- tetragonal K2HgF2 (P4/nmm, No. 129): DFT-HSE06 calculated direct band gap 2.17 eV
- half-Heusler LiInSn: DFT-HSE06 calculated direct band gap 0.11 eV
- rhombohedral K2Mn(BO3)2 (R-3m, No. 166): DFT-HSE06 calculated direct band gap 2.47 eV
- orthorhombic Ag2CdSe2 (Cmc2_1, No. 36): r2SCAN+rVV10 calculated direct band gap 0.42 eV
- tetragonal KTlSe2 (I4/mcm, No. 140): DFT-HSE06 calculated direct band gap 2.02 eV, density 5.56 g/cm³, decomposition energy (negative if stable) -34 meV per atom
- NaZn4As3 (P4/mmm): r2SCAN+rVV10 calculated direct band gap 0.48 eV
- orthorhombic BaY2NiO5 (Immm, No. 71): DFT-HSE06 calculated direct band gap 3.85 eV; vs experimental value: band gap = 2.3 eV (photoemission and inverse photoemission)
- KTlTe (P63/mmc): DFT-HSE06 calculated direct band gap 1.93 eV
- trigonal Ba3CaSe4 (P3m1, No. 156): DFT-r2SCAN calculated direct band gap 1.41 eV
- tetragonal Sr2MgIrO6 (I4/m, No. 87): DFT-HSE06 calculated direct band gap 1.80 eV
- trigonal Rb3Bi2Br9 (P321, No. 150): DFT-HSE06 calculated direct band gap 3.27 eV; vs experimental value: Rb3Bi2Br9 (orthorhombic, Pnma): band gap = 2.62 eV
- rhombohedral AgCuB2S4 (R3, No. 146): HSEsol calculated direct band gap 3.01 eV, density 3.65 g/cm³
- tetragonal LiTl2AgTe4 (I-42m, No. 121): HSEsol calculated direct band gap 0.90 eV, density 7.13 g/cm³, decomposition energy (negative if stable) 119 meV per atom
- Ba2Mg3As2Te2 (P2/m): r2SCAN+rVV10 calculated direct band gap 1.61 eV
- orthorhombic CsLiCd2Te3 (Pmm2, No. 25): DFT-HSE06 calculated direct band gap 1.71 eV
- tetragonal RbPrTe4 (P4/nbm, No. 125): DFT-HSE06 (remark: 4f levels left out) calculated direct band gap 1.59 eV
- orthorhombic lithium metagermanate (Cmc2_1, No. 36): DFT-HSE06 calculated direct band gap 5.72 eV; vs experimental value: optical gap = 6.0 eV
- rhombohedral AgCu3O4 (R-3, No. 148): DFT-r2SCAN calculated direct band gap 0.20 eV
- orthorhombic PbSnTe2 (Pmc2_1, No. 26): DFT-HSE06 calculated direct band gap 0.98 eV
- orthorhombic yttrium scandate (Ibca, No. 73): DFT-HSE06 calculated direct band gap 5.64 eV
- NbSeCl (R3m): vdW-DF-cx calculated direct band gap 1.34 eV
- LiBO2 (Cmc21): r2SCANh calculated direct band gap 6.74 eV, density 2.18 g/cm³, decomposition energy (negative if stable) 26 meV per atom; vs experimental value: LiBO2 (P21/c): optical gap = 7.56 eV (vacuum-UV transmission cutoff), density = 2.18 g/cm³
- triclinic RbAl2TaTe6 (P1, No. 1): DFT-HSE06 calculated direct band gap 1.67 eV
- rhombohedral SbSiTe3 (R-3, No. 148): DFT-HSE06 calculated direct band gap 0.72 eV; vs experimental value: band gap = 0.6 eV (powder, optical absorption edge)
- perovskite RbPdF3: DFT-HSE06 calculated direct band gap 4.03 eV
- orthorhombic Tl2HgTiSe4 (Fddd, No. 70): DFT-HSE06 calculated direct band gap 2.22 eV
- Li13Co6FeO20 (Cm): r2SCAN+U calculated direct band gap 1.16 eV
- monoclinic Tl2PdBr5Cl (Cm, No. 8): DFT-HSE06 calculated direct band gap 1.73 eV
- tetragonal Cs2LiAsO4 (I-4, No. 82): DFT-HSE06 calculated direct band gap 5.97 eV
- monoclinic CsLaCu2S4 (Pc, No. 7): DFT-HSE06 calculated direct band gap 2.31 eV
- orthorhombic RbAlCl4 (Pnma, No. 62): DFT-r2SCAN calculated direct band gap 6.14 eV
- orthorhombic Rb2CuTaS4 (Fddd, No. 70): DFT-HSE06 calculated direct band gap 3.58 eV, density 3.84 g/cm³, decomposition energy (negative if stable) -11 meV per atom